First-principles data

When orthorhombic K2PdBrCl3 in Amm2 is calculated with rSCAN (remark: doubtful: it includes the strain energy of another functional's geometry), the energy relative to the composition-weighted average of K2PdBr4 and K2PdCl4 in their P4/mmm forms is 0.873 meV per atom.
We ran PBEsol on monoclinic tantalum diarsenide (110) in C2/m (film 9.3 angstroms in thickness) and found that its E_surf is 1.58 J m-2.
We ran PBE on monoclinic Ga2GeSiO7 in Cm and found that its length of lattice vector a is 6.585 Å, its b-axis length is 8.118 Å, its c-axis lattice parameter is 4.996 Å, its D_calc is 4.634 g/cm^3, its avg. NN distance r_NN is 1.729 Å and its lattice parameter β (conventional cell) is 109.1 degrees.
When CuPt-ordered InGaP2 in R3m is calculated with PBEsol, the calculated band gap is 0.50 eV. When it is measured, the band gap is 1.8 eV (CuPt-ordered, 298 K, spontaneously ordered sample, approximate value).
We ran PBEsol on hexagonal AlVC2 (11-20) in P63mc (film 4.9 angstroms in thickness) and found that its avg. NN distance r_NN is 1.872 Å, its slab thickness d between the centres of the outermost atoms is 3.427 Å and its min. internuclear distance is 1.813 Å.
When tetragonal Cu3MgCd2P4 in P-42m is calculated with SevenNet-0 (machine-learned potential), the G_Hill is 19.54 GPa, the modulus of elasticity (Hill average) is 54.20 GPa and the highest Γ-point phonon frequency of the simulation cell is 332.6 cm-1.
When the (110) surface of rock-salt NaCl in Fm-3m (10.0 Å film) is calculated with LDA, the calculated band gap is 4.03 eV. Experiment gives bulk NaCl (Fm-3m) a band gap of 8.9 eV.
When a neutral interstitial F atom in eskolaite (chromic oxide) (calculated in a cell of 40 atoms) is calculated with vdW-DF2, the net magnetic moment of the simulation cell (spin only) is 1 μB and the maximum site-projected spin moment is 2.510 μB.
We ran r2SCAN on α-aluminium (111) (film 14.0 angstroms in thickness) and found that its electronic DOS in a window of about ±0.2 eV centered on the Fermi energy is 0.425 states/eV per atom.
We ran r2SCAN+D3(BJ) on Sn7ZnO8 in Pmm2 and found that its length of lattice vector a is 3.815 Å, its b-axis length is 7.561 Å and its c-axis lattice parameter is 9.519 Å.
When the (110) surface of zinc-blende CdTe in F-43m (11.5 Å film) is calculated with PBE, the electron affinity χ is 3.81 eV. In the lab, CdTe (cubic, F-43m) shows an electron affinity of 4.28 eV.
We ran rev-vdW-DF2 on the (100) surface of theta-Al2O3 in C2/m (11.6 Å film) and found that its electron affinity χ is 2.76 eV. Experiment gives Al2O3 (phase not stated) an electron affinity of 1.35 eV.
When cubic barium silicide in P4332 is calculated with PBEsol, the calculated band gap is 0.00 eV. In experiments on BaSi2 (orthorhombic), the band gap is 1.3 eV (polycrystal, resistivity vs temperature).
We ran PBE0@PBE on zincblende gallium monophosphide (110) in F-43m (film 11.7 angstroms in thickness) and found that its calculated band gap is 2.50 eV. Experimentally, bulk GaP (F-43m) has a band gap of 2.26 eV (300 K).
When orthorhombic TiNbSi2 (010) in Cmmm (film 6.7 angstroms in thickness) is calculated with WC (remark: doubtful: it includes the strain energy of another functional's geometry), the E_surf is 1.56 J m-2.
We ran PBE on monoclinic Ni3Ga4 in C2/m and found that its electronic DOS in a window of about ±0.2 eV centered on the Fermi energy is 0.465 states/eV per atom.
When a neutral vacant As site (site 1 of 2) in rhombohedral Sn4As3 in R-3m (calculated in a cell of 28 atoms) is calculated with LAK, the electronic DOS in a window of about ±0.4 eV centered on the Fermi energy is 0.285 states/eV per atom.
When orthorhombic HFeSe2 (010) in Pnnm (film 5.9 angstroms in thickness) is calculated with PBE, the work function is 4.76 eV.
When rhombohedral GaBNP (11-20) in R3m (film 9.6 angstroms in thickness) is calculated with AM05, the electron affinity χ is 4.15 eV.
When MoO3-II in P21/m is calculated with r2SCAN+rVV10, the length of lattice vector a is 3.906 Å, the b-axis length is 3.677 Å, the c-axis lattice parameter is 7.077 Å, the D_calc is 4.839 g/cm^3, the avg. NN distance r_NN is 1.755 Å and the lattice parameter β (conventional cell) is 103.6 degrees. Measurements on it find a = 3.954, b = 3.687, c = 7.095 Å (on the paper's own axes). Measurements on MoO3 (orthorhombic, Pnma) find a density of 4.69 g/cm³.
We ran r2SCAN on tetragonal hafnium dioxide (100) in P42/nmc (film 3.6 angstroms in thickness) and found that its ionization potential is 6.47 eV.
We ran PBEsol on the (11-20) surface of ZnSnBi2 in R3m (9.2 Å film) (remark: doubtful) and found that its electronic DOS in a window of about ±0.2 eV centered on the Fermi energy is 0.174 states/eV per atom.
We ran PBEsol on orthorhombic ordered PtSn0.5Si0.5 (100) in Pmn21 (film 3.6 angstroms in thickness) and found that its E_surf is 1.10 J m-2.
We ran PBEsol on the (001) surface of wolframite-type MgWO4 in P2/c (5.0 Å film) and found that its electron affinity χ is 3.35 eV.